First-principles data

We ran DFT-PBEsol on a neutral As-on-Sb antisite (AsSb) (site 3 of 3) in Al7As4Sb3 [Cm] (supercell of 28 atoms) and found that its computed widest gap near the Fermi level is 0.701 eV and its computed gap between filled and empty levels is 0.701 eV. As measured, Al7As4Sb3 (alloy, F-43m) has a band gap of 1.64 eV (film, photocurrent spectrum).